| Compound | Symmetry | Method | Result | expt. |
|---|---|---|---|---|
| NiAu2 | I4/mmm | DFT-PBEsol | minimum optical phonon frequency ω_min at the Γ point (imaginary modes negative) 86.28 cm⁻¹ | - |
| hcp Ti | - | AM05 | volume per atom 17 A^3/atom | volume 17.64 Å³/atom (diffraction) |
| ScGa4AlAs6 | P3m1 | DD-RSH-CAM | computed smallest valence-to-conduction band gap at the same k-point 1.658 eV | - |
| LaRuSn | P4/nmm | DFT-PBEsol | minimum optical phonon frequency ω_min at the Γ point (imaginary modes negative) 73.65 cm⁻¹; 300 K lattice-scattering resistivity in the basal plane 104.1 μΩ cm; ρc (phonon-limited, 300 K) 84.36 μΩ cm; dimensionless electron–phonon coupling λel-ph 0.634; electron mean free path at 300 K 2.007 nm | - |